When AlSb (F-43m) is measured, the smallest direct gap is 2.3 eV (zincblende, 295 K, critical point E0, electroreflectance). Within HSE06 hybrid DFT, zincblende aluminium antimonide is found to have a theoretical min. direct gap of 2.26 eV.
In the lab, Cu2CdSiS4 (Pmn21) shows a volume of 19.24 Å³/atom (diffraction). wurtz-stannite Cu2CdSiS4 was studied in optB88-vdW, where its average volume per atom equals 19.6 Å^3/atom.
Within rev-vdW-DF2, Nb2AlC MAX phase (space group #194) (remark: the same as without the splitting, since it is a metal in rev-vdW-DF2) is found to have a highest Γ-point phonon frequency including LO-TO splitting of 639 1/cm.
Within vdW-DF2, BiCdO2Cl (space group P21/m) is found to have a formation energy from the elements of -1.39 eV/atom.
Within B3LYP, half-Heusler YNiSb (on the r2SCAN structure) is found to have a theoretical min. direct gap of 1.87 eV.
Measurements on GaCl3 (C2/m) find a formation enthalpy of -525 kJ/mol (298 K, thermochemical tables). Within SCAN, monoclinic GaCl3 (gallium(III) chloride) (space group #12) is found to have a formation energy from the elements of -1.29 eV/atom.
In the lab, CsTa3O6(SeO3)2 (P-3m1) shows a volume of 15.47 Å³/atom (293 K, diffraction). Within DFT (PBE), CsTa3O6(SeO3)2 (space group P-3m1) is found to have an average volume per atom of 16.6 Å^3/atom.
Experiment gives V2AlC (P63/mmc) a Debye temperature of 658 K (211 MAX phase, calorimetric). Within HSE06+D3, vanadium aluminium carbide MAX phase (space group #194) is found to have a Debye temp. of 789 K.
In experiments on HfRh (Pm-3m), a = 3.227 Å (CsCl type, X-ray diffraction). CsCl-type HfRh was studied in rev-vdW-DF2, where its cell length a equals 3.248 Å.
PrB6 (space group Pm-3m) was studied in HSE06 hybrid DFT, where its formation energy from the elements equals -0.52 eV/atom.
As measured, Ba2ZnSi2O7 (C2/c) has a volume of 14.81 Å³/atom (293 K, diffraction). Ba2ZnSi2O7 (space group C2/c) was studied in r2SCAN+rVV10, where its average volume per atom equals 14.7 Å^3/atom.
monoclinic LiN3 (lithium azide) (space group #12) was studied in rVV10, where its orientation-averaged shear modulus G equals 14.3 GPa, its Young's modulus (isotropic average) equals 38.5 GPa, its isotropic Poisson's ratio equals 0.346, its C11 equals 74.5 GPa, its C12 equals 23.5 GPa and its C13 equals 18.9 GPa.
Experimentally, HoIr (Pm-3m) has a formation enthalpy of -161 kJ/mol (298 K, high temperature calorimetry). Within vdW-DF2, cubic HoIr (space group #221) is found to have a formation energy from the elements of -1.05 eV/atom.
In the lab, BaTe4O9 (C2/c) shows a volume of 16.88 Å³/atom (293 K, diffraction). monoclinic BaTe4O9 (space group #15) was studied in revPBE, where its average volume per atom equals 19.4 Å^3/atom.
Experiment gives TlI (Pm-3m) a zone-centre TO phonon of 52 cm⁻¹ (CsCl type). Within r2SCAN meta-GGA, CsCl-type thallous iodide is found to have a TO phonon wavenumber at the Brillouin zone centre of 24.5 1/cm.
orthorhombic Ba3P3O10Cl (space group #29) was studied in optB86b-vdW, where its formation energy from the elements equals -2.85 eV/atom.
Experiment gives CuAlS2 (I-42d) a volume of 18.38 Å³/atom (diffraction). chalcopyrite copper aluminum sulfide (space group #122) was studied in optB88-vdW, where its average volume per atom equals 18.8 Å^3/atom.
In experiments on Li2S (Fm-3m), a = 5.7 Å (fluorite). Within BLYP, cubic lithium sulphide is found to have a cell length a of 5.762 Å.
Experimentally, Na2MnGe2Se6 (I4/mcm) has a = 7.772, c = 19.077 Å (153 K, diffraction). tetragonal Na2MnGe2Se6 (space group #140) was studied in AM05, where its cell length a equals 7.874 Å and its lattice parameter c equals 18.868 Å.
In experiments on NaNO2 (Imm2), the highest zone-centre phonon is 1327 cm⁻¹ (powder, Raman). ferroelectric sodium nitrite was studied in HSEsol (remark: without LO-TO splitting), where its highest phonon wavenumber at q = 0 (without LO–TO splitting) equals 1445 1/cm.
MnPSe3 (space group R-3) was studied in BLYP (remark: it relaxed far from the starting structure), where its average volume per atom equals 48.8 Å^3/atom.
When Li2CO3 (C2/c) is measured, the formation enthalpy is -293.1 kcal/mol (298 K). Within r2SCAN+rVV10, zabuyelite (dilithium carbonate) (space group #15) is found to have a formation energy from the elements of -2.05 eV/atom.
As measured, ScAu (Pm-3m) has a formation enthalpy of -152 kJ/mol. B2 ScAu was studied in LAK, where its formation energy from the elements equals -0.74 eV/atom.
Within PBE0, spinel zinc chromite (remark: of the electrons alone, at long wavelengths) is found to have an optical refractive index of 2.08 and a linear birefringence of 0.000.
In experiments on PbBr2 (Pnma), the optical gap is 3.97 eV (8 K, polarized reflectance). Within r2SCAN0, cotunnite-type lead dibromide (space group #62) is found to have a theoretical min. direct gap of 5.13 eV.
Measurements on TbB2 (P6/mmm) find a volume of 12.20 Å³/atom (diffraction). Within DFT (PBE), AlB2-type terbium diboride is found to have an average volume per atom of 12.3 Å^3/atom.
Within vdW-DF-cx, orthorhombic Ba3ThSe7 (space group #44) is found to have a theoretical band gap of 0.73 eV.
Measurements on LaCuOS (P4/nmm) find a band gap of 3.1 eV (ZrCuSiAs type). tetragonal LaCuOS (lanthanum copper oxysulfide) (space group #129) was studied in HSE06 hybrid DFT, where its theoretical band gap equals 2.99 eV.
Experimentally, CsHoZnTe3 (Cmcm) has a = 4.376, b = 16.721, c = 11.582 Å (153 K, X-ray diffraction, on the paper's own axes). Within PBE0, orthorhombic CsHoZnTe3 (space group #63) is found to have a cell length a of 4.412 Å, a lattice parameter b of 17.195 Å and a lattice parameter c of 11.658 Å.
Measurements on V3Ge (Pm-3n) find a volume of 13.61 Å³/atom (diffraction). A15 V3Ge was studied in BLYP, where its average volume per atom equals 14.0 Å^3/atom.
Measurements on AlI3 (P21/c) find a formation enthalpy of -313.8 kJ/mol (298 K). Within BLYP, monoclinic AlI3 (aluminum triiodide) (space group #14) (remark: it relaxed far from the starting structure) is found to have a formation energy from the elements of -0.83 eV/atom.
As measured, HgCr2Se4 (Fd-3m) has an ordered moment of 3 μB (for Cr, 2 K, saturation magnetization per Cr ion). HgCr2Se4 (space group Fd-3m) was studied in BEEF-vdW, where its μ_spin(Cr) equals 2.96 μ_B.